DFT results

With PBEsol, we obtain for Pd2AgCu3 in P4/mmm an E_f of -0.06 eV atom⁻¹.

With PBEsol, we obtain for RuPt in Pm-3m a calculated electronic band gap of 0.00 eV.

With r2SCAN, we obtain for magnesium carbodiimide (MgCN2) in R-3m (remark: doubtful: two programs disagree under PBEsol) a lattice thermal conductivity at room temperature, averaged over x, y and z of 28.08 W/(m·K) and a directionally averaged lattice thermal conductivity at room temperature without isotope scattering of 29.18 W/(m·K).

With v2-sregTM, we obtain for Cu3ZnGa2 in P4/mmm (lattice parameters set to Ir3ZnGa2 values) a density of states N(E) averaged over approximately EF ± 0.2 eV of 0.248 states/eV per atom.

With PET-OMAD-S (machine-learned potential), we obtain for In2SbTe in P4/mmm a volume of 28.1 Å³/atom.

With r2SCAN, we obtain for FeNi2Cu in P4/mmm an E_f of -0.02 eV atom⁻¹.

With r2SCAN, we obtain for Rb2PdS2 in Immm (ε_[100] = +1%, uniaxial) a strain energy Es of 0.754 meV atom⁻¹ and a uniaxial normal stress (compression negative) of 0.911 GPa.

Calculations on zinc-blende gallium monoarsenide (shear strain of +0.75% between the [110] and [001] directions) with Tersoff (force field) (remark: without LO-TO splitting) yield a highest Γ-point phonon frequency of 350 cm^-1. In experiments on unstrained GaAs (F-43m), the highest zone-centre phonon is 269.1 cm⁻¹ (polycrystal, 295 K, micro-Raman).